DFT results

CrMn5O8 in C2/m, no. 12; r²SCAN+U (remark: the magnetic order is undecided); net magnetic moment μ: 0.00 μB per atom
BaMg2P2 in P-3m1; diffusion Monte Carlo on cohesion (with LDA's fixed nodes); E_coh (DMC): 3.46 eV per atom
CsHSeO4 (cesium hydrogen selenate) in P21/c, no. 14; HSE06; theoretical Eg: 5.97 eV
C6H14N4 in P21/c, no. 14; derived from diffusion Monte Carlo on cohesion (with LDA's fixed nodes) and from the RPA on formation and cohesion (on r²SCAN's orbitals); RPA underestimation of the cohesive energy: 0.23 eV per atom
SnBe2GeAs4 in I-4, no. 82; HSE06; theoretical smallest valence-to-conduction band separation at the same k-point: 1.61 eV; crystal density: 5.05 g/cc; energy relative to competing phases: 10 meV/atom
Al2Si2O5(OH)4 in P1; derived from the RPA on the volume (on r²SCAN's orbitals); ρ_RPA: 2.588 g/cc; vs observed: density 2.64 g/cm³ (kaolinite)
Mo3B2 in P4/mbm, (110) surface; r2SCAN; surface energy γ: 3.20 J/m2
Ni2MgHoAs2 in P63/mmc, no. 194; r2SCAN; ΔEf: -0.85 eV per atom
Ga9Ru5Sm2 in I4/mmm, no. 139; r2SCAN; bulk modulus K: 149 GPa
LaP3O9·3H2O in P-6, no. 174; r²SCAN+rVV10; atomic volume: 10.6 A^3/atom; vs observed: volume 10.91 Å³/atom (298 K, diffraction)
Sn3NiY(110) slab in Pbcm, no. 57, spin polarization neglected; r2SCAN; surface energy γ: 0.88 J/m2
chalcopyrite silver gallium selenide in I-42d, no. 122; r²SCAN+rVV10; crystal density: 5.69 g/cc; energy relative to competing phases: -28 meV/atom; cohesive energy (E_coh): 3.42 eV per atom; vs observed: density 5.84 g/cm³ (chalcopyrite, X-ray), cohesive energy 3.651 eV per atom (mass spectrometry)
WZ indium phosphide; HSE06; theoretical Eg: 1.42 eV; vs observed: InP (P63mc): band gap 1.42 eV (nanostructure, 300 K, photoluminescence)
Nb7LaO12 in P21/c, no. 14; r2SCAN; net magnetic moment μ: 0.00 μB per atom
Ti3O4 in I4/mmm, no. 139; r2SCAN; shear modulus: 119 GPa; Young's modulus (Y): 306 GPa
Al4Ga2O9 in P-3c1, no. 165; r2SCAN; bulk modulus K: 249 GPa